With HSE06, we obtain for Ca5Al2Sb6 (Pbam) a calculated band gap of 0.64 eV. Measurements on it find an optical gap of 0.65 eV (Ca5Ga2As6 type, optical absorption).
Calculations on breyite (CaSiO3) (P-1) with HSE06 yield a calculated band gap of 6.60 eV.
With HSE06, we obtain for CaZn2F6 (#60) a calculated band gap of 6.96 eV.
Calculations on ZrTaS4 (#10) with r2SCAN+rVV10 yield a calculated band gap of 0.00 eV.
With HSE06, we obtain for SiAs (silicon monoarsenide) (#194) a calculated band gap of 1.28 eV. Measurements on SiAs (C2/m) find a band gap of 1.45 eV (powder, diffuse reflectance).
Calculations on CrNi5 (C2/m) with r2SCAN+rVV10 yield a calculated band gap of 0.00 eV.
Calculations on Zn4(P2S6)3 (#12) with HSE06+D3 yield a calculated band gap of 2.77 eV.
Calculations on Mg2Ge2As3P (#5) with HSE06 yield a calculated band gap of 1.77 eV.
With HSE06, we obtain for CaTeO4 (calcium tellurate) (#60) a calculated band gap of 4.41 eV.
With PBEsol, we obtain for Rb3CaNb4(PO4)8 (#1) a calculated band gap of 0.00 eV.
With r2SCAN+rVV10, we obtain for Dy3SbO3 (#12) (remark: 4f levels left out) a calculated band gap of 0.69 eV.
Calculations on Ni2SiO4 (Fd-3m) with HSE06 yield a calculated band gap of 4.94 eV.